Within r2SCAN meta-GGA, Ti3MoGa2(10-10) surface [P-3m1, no. 164] is found to have an E_surf of 2.33 J m-2.
Bi24PdAs7S48 [P1] was studied in r2SCAN+rVV10, where its E_form equals -0.33 eV per atom.
When SrZn2N2 (P-3m1) is measured, the band gap is 1.6 eV (powder). Within HSE06 hybrid DFT, SrZn2N2 [P-3m1] is found to have a theoretical minimum vertical gap between the valence and conduction bands of 1.65 eV, a bandgap calculated with spin–orbit coupling (SOC) of 1.65 eV, a ρ_calc of 6.09 g/cm³ and a ΔE vs. competing phases of 14 meV atom⁻¹.
Pd4SiSb(114) surface [Pnma, no. 62] (slab: large) was studied in r2SCAN meta-GGA, where its E_ad of H using r²SCAN equals -0.43 eV, its E_ad of S using r²SCAN equals -1.205 eV and its hydrogen adsorption energy minus sulfur adsorption energy with the r2SCAN meta-GGA functional equals 0.78 eV.
Within r2SCAN0, Sc8TiSi7O28 [Cm, no. 8] (treated as non-magnetic) is found to have an E_form of -3.54 eV per atom.
Within r2SCAN+rVV10, Hg7In32MoSe24 [P1, no. 1] is found to have an elastic shear modulus of 12 GPa and an E-modulus of 31 GPa.
Within learned potential, on a structure that it relaxed and DFT didn't, FeZn(101) surface [P4/mmm, no. 123] (slab: large) is found to have a COOH adsorption energy from a machine learning potential (structure relaxed with that potential, not DFT) of -0.66 eV, a HCOO adsorption energy from a machine learning potential (structure relaxed with that potential, not DFT) of -1.49 eV and a ΔΔE_ads(COOH − HCOO) (relaxed and evaluated with the same ML potential, not DFT-relaxed) of 0.83 eV.
Within r2SCAN+U+rVV10, Na2LiNi3O6 [P-1, no. 2] is found to have an elastic shear modulus of 82 GPa and an E-modulus of 205 GPa.
An Ag_i center in CuGaOS [P21/c, no. 14] was studied in the study of a defect (r2SCAN, against HSE06's band edges), where its defect formation energy for a midgap Fermi level, minimized over the allowed atomic chemical potentials equals 1.05 eV and its interstitial E_f at E_F = E_g/2 (elemental chemical potential) equals 1.05 eV.
Within r2SCAN meta-GGA, Mn3Pd9In3Al [Pm-3m, no. 221] is found to have a largest atomic magnetic moment of 4.16 μ_B, a magnetization of 0.21 T, an absolute value of the spin polarization at E_F of 4 % and a magnetic energy difference ΔE = E_other − E_FM (lowest-energy other order) of -40 meV per magnetic atom.
Within r2SCAN meta-GGA, BaGaH5 [Pmn21, no. 31] is found to have a volume per atom of 14.0 Å3/atom.
Within PBE0, AuHf8Zr7O32 [P1, no. 1] is found to have an E_form of -3.34 eV per atom.
Within evGW0, Al4CO4 [Cmc21, no. 36] is found to have a theoretical band gap of 6.51 eV.
YGaTeO6 [P-31c, no. 163] was studied in the study of doping limits (r2SCAN, against HSE06's band edges), where its p-type doping limit relative to the valence band maximum equals 1.74 eV.
Within a search for hops corrected in HSE06 (with a learned potential, which alone relaxed some or all structures), Cu2HgGeTe2S2 [Fmm2, no. 42] (ion: Cu, by: vacancy, directions: 1) is found to have a HSE06 hybrid-functional diffusion barrier of copper vacancies along the easiest route of 0.65 eV.
Within r2SCAN meta-GGA, Ti2NbC3(102) surface [Pnma, no. 62] is found to have an E_surf of 1.93 J m-2.
ThAs2(210) surface [Pnma, no. 62] was studied in r2SCAN meta-GGA, where its r2SCAN-calculated energy of nondissociative adsorption of N2 equals -0.31 eV.
Within r2SCAN meta-GGA, LiMg2 [P-3m1, no. 164] is found to have a magnetic moment of 0.00 μB/atom.
Within r2SCAN, against HSE06's band edges, a Bi_Cd center in Cd3BeS4 [I-42m, no. 121] is found to have a donor ionization energy of 0.89 eV and a deepest defect transition level, from the nearer of the VBM and CBM of 0.89 eV.
Within r2SCAN meta-GGA, Mg3HgO4 [Pm-3m] is found to have a mass of O2 liberated in step 1 per unit mass of starting material of 4.7 %.
Within HSE06 hybrid DFT, La2ZrO5 [C2/c, no. 15] is found to have an E_form of -3.57 eV per atom.
Within r2SCAN meta-GGA, CaPd4P2 [P42/mnm] is found to have an elastic shear modulus of 39 GPa and an E-modulus of 106 GPa.
Within HSE06 hybrid DFT, Ge2Te [Cmcm, no. 63] is found to have a theoretical band gap of 0.00 eV.
Within r2SCAN meta-GGA, Ti2Se(100) surface [Pnma, no. 62] is found to have an E_surf of 1.17 J m-2.